Task: estimate the optB88-vdW result for hcp Lu.
Answer: cell volume per atom 28.1 Å³/atom
Experimentally, Lu (P63/mmc) has a volume of 29.50 Å³/atom (diffraction).

Task: estimate the optB86b-vdW result for monoclinic ZrO2.
Answer: elastic modulus C33 213 GPa, elastic modulus C44 86.5 GPa and elastic modulus C66 129 GPa

Task: estimate the PET-OMAD, Reuss's bound at 300 K, on a structure that the potential relaxed and DFT didn't result for delafossite CoPdO2 (space group R-3m).
Answer: K0 209 GPa
As measured, it has a bulk modulus of 224 GPa (delafossite, 3rd-order Birch-Murnaghan fit, high-pressure XRD).

Q: What does DFT (LDA) give for orthorhombic KFeO2 (space group Pbca)?
A: The E_form is -1.68 eV/atom.
As measured, it has a formation enthalpy of -691 kJ/mol (298 K, thermochemical tables).